rVV10 gives CS14 in R-3m (at 0.5 GPa) a calculated smallest direct gap of 2.208 eV.
PBEsol predicts that Li8TiSnO8 in Amm2 (remark: doubtful) has a hole mass (harmonic mean over directions) of 2.128 m_e.
PBEsol gives Ru₂Mn in P3̄m1 (in the unit cell of Fe₂Mn) a mean distance to the nearest neighbour of 2.358 Å and a mean distance from the Ru site to its 8 nearest neighbours of 2.434 Å.
AM05 predicts that UNiBi₂ in P4/nmm (remark: not the ground state) has a density of states within about 0.2 eV of the Fermi level of 2.289 states/eV per atom, a spin polarisation near the Fermi level of 79.98 % and a largest spin moment on one atom of 1.862 μB.
PBEsol gives MnPt₃Ni₄ in P4/mmm (+0.5% (001) biaxial strain) (remark: not the ground state) an energy relative to the unstrained cell of 0.363 meV/atom and a mean in-plane stress, positive in tension of 1.003 GPa.
r²SCAN-L predicts that NpRh₂Ge₂ in I4/mmm has a density of states within about 0.2 eV of the Fermi level of 0.684 states/eV per atom, a spin polarisation near the Fermi level of 33.14 % and a largest spin moment on one atom of 3.835 μB.
r²SCAN+rVV10 gives TaVZr2Se8 in P-1 a formation energy of -1.21 eV per atom.
HSE06 predicts that 2H-copper(I) aluminate has a lattice constant a of 2.855 Å, a lattice constant c of 11.31 Å, a density of 5.099 g/cm³ and a mean distance to the nearest neighbour of 1.876 Å. Experimentally, it has a = 2.863, c = 11.314 Å. Experimentally, CuAlO2 (rhombohedral, R-3m) has a density of 5.104 g/cm³ (X-ray).